Calculated properties

orthorhombic palladium disulfide
functional: r2SCAN-L
lattice constant a: 5.496 Å
lattice constant b: 5.589 Å
lattice constant c: 7.946 Å
lab value: a = 5.46, b = 5.541, c = 7.531 Å (powder, on the paper's own axes)

CoS2 [Pa-3]
functional: OFR2
lattice constant a: 5.480 Å
lab value: a = 5.52 Å (cattierite, natural mineral, minor Ni and Fe)